Calculated properties

Calculations on AgFeMn₂Se₄ (P4̄2m) with r2SCAN yield a computed band gap of 0.7 eV.
With r2SCAN+rVV10, we obtain for TbS₂ (terbium disulfide) (P4/nmm) a cell volume per atom of 20 Å3/atom.
Calculations on ZrO2 (P42/nmc) with an optimally tuned hybrid (PBE-based, with a spin-orbit correction) yield a computed lowest direct band gap minus fundamental band gap from the optimally tuned hybrid of 0.08 eV.
With HSE06, we obtain for Mg₄SiTe₂ (P3m1) a computed band gap of 1.4 eV.
Calculations on BLaN₂ (R3̄c) with r2SCAN yield an electronic contribution to the dielectric constant from r2SCAN of 6.12.
Calculations on CuHgSI (Pna21) with PBE yield a cell volume per atom of 27 Å3/atom. In the lab, it shows a volume of 26.18 Å³/atom (diffraction).
With r2SCAN, we obtain for 1T-manganese(IV) oxide a ΔE_f of -1.9 eV atom⁻¹. When MnO2 (phase not stated) is measured, the formation enthalpy is -520.3 kJ/mol (298 K).
Calculations on Au₄MgSn₅ (P3m1) with r2SCAN yield a crystallographic density D_x of 9.94 g/cm^3, an energy above the convex hull of competing phases of 23 meV atom⁻¹, an E_coh of 3.37 eV atom⁻¹ and an electronic density of states at the Fermi level N(E_F) of 0.36 per eV per atom.